[r2SCAN+rVV10] Tl2SnAs2S6 in P-3: volume = 25.2 Å³ per atom; vs measured: volume 25.17 Å³/atom (diffraction)
[r2SCAN+rVV10] ZrS2 in R-3m: volume = 23.4 Å³ per atom
[r2SCAN] Sr2La2MgTi3O12 in P1: volume = 12.1 Å³ per atom
[r2SCAN] La3NbO7 in C222_1: volume = 15.3 Å³ per atom; vs measured: La3NbO7 (Cmcm): volume 15.01 Å³/atom (diffraction)
[r2SCAN] BaZnSiO4 in P6_3: volume = 14.9 Å³ per atom
[r2SCAN] Ba2Ta6O15(TeO3)2 in C2/m: volume = 14.7 Å³ per atom; vs measured: volume 14.48 Å³/atom (diffraction)
[r2SCAN+U] CoAsO4 in I4_1md: volume = 8.9 Å³ per atom
[r2SCAN+rVV10] TlCl2 in I4_1/a: volume = 30.5 Å³ per atom
[r2SCAN+rVV10] C6ON2S4F in Cmc2_1: volume = 13.7 Å³ per atom; vs measured: volume 14.19 Å³/atom (293 K, diffraction)
[r2SCAN] CdZn3O4 in Pmn21: volume = 12.8 Å³ per atom
[r2SCAN+rVV10] Ge4SeS3 in Pm: volume = 23.2 Å³ per atom
[r2SCAN] BaCl2·H2O in Pnma: volume = 18.9 Å³ per atom